Simulation summary

When monoclinic InLa3Te2 in C2/m is calculated with DFT-HSE06, the calculated bandgap is 0.0 eV.
When double perovskite TaScCa2O6 is calculated with r2SCANh, the calculated bandgap is 5.2 eV.
We ran DFT-r2SCAN on WC-type NbN in P-6m2 and found that its calculated bandgap is 0.0 eV. Experiment gives NbN (Fm-3m) a band gap of 0 eV (a metal, no gap).
We ran DFT-HSE06 on Sr2CaTeO6 in P21/c and found that its calculated bandgap is 5.4 eV. As measured, it has a band gap of 3.75 eV (monoclinic double perovskite, ceramic, UV-vis diffuse reflectance).
When rhombohedral Sr4BaO5 in R-3m is calculated with DFT-r2SCAN, the calculated bandgap is 3.2 eV.
When tetragonal AlHg2AgSe4 in I-42m is calculated with DD-r2SCANH with spin-orbit coupling, the calculated bandgap is 1.0 eV.
We ran G0W0 with spin-orbit coupling on rhombohedral WY6O12 in R-3 and found that its calculated bandgap is 5.1 eV.
We ran r2SCAN+rVV10 on rhombohedral PrKTe2 in R-3m (remark: 4f levels left out) and found that its calculated bandgap is 1.5 eV.
When orthorhombic SbAsSe3 in Pnma is calculated with HSE06+D3, the calculated bandgap is 0.9 eV.
When tetragonal strontium hafnate in I4/mcm is calculated with G0W0 with spin-orbit coupling, the calculated bandgap is 6.3 eV. Measurements on SrHfO3 (cubic perovskite, Pm-3m) find a band gap of 6.1 eV.
When rutile-type palladium(II) fluoride is calculated with DFT-HSE06, the calculated bandgap is 3.2 eV.
We ran DFT-r2SCAN on Sc2HfS4 in Cmmm and found that its calculated bandgap is 0.0 eV.
When scheelite-type lithium yttrium molybdate in I-4 is calculated with DFT-HSE06, the calculated bandgap is 4.8 eV.
When Ag2MgGeTe4 in I-42m is calculated with HSE06 with spin-orbit coupling, the calculated bandgap is 0.5 eV.
When CuAu-I ordered InGaAs2 in P-4m2 is calculated with DFT-HSE06, the calculated bandgap is 0.6 eV. In the lab, Ga0.5In0.5As (alloy) shows a band gap of 0.8 eV (polycrystal, 100 K, direct, n = 5e16 to 2.5e18 cm-3, photoconductivity).
When monoclinic ZnCu2SiSe2S2 in Pc is calculated with DFT-HSE06, the calculated bandgap is 2.5 eV.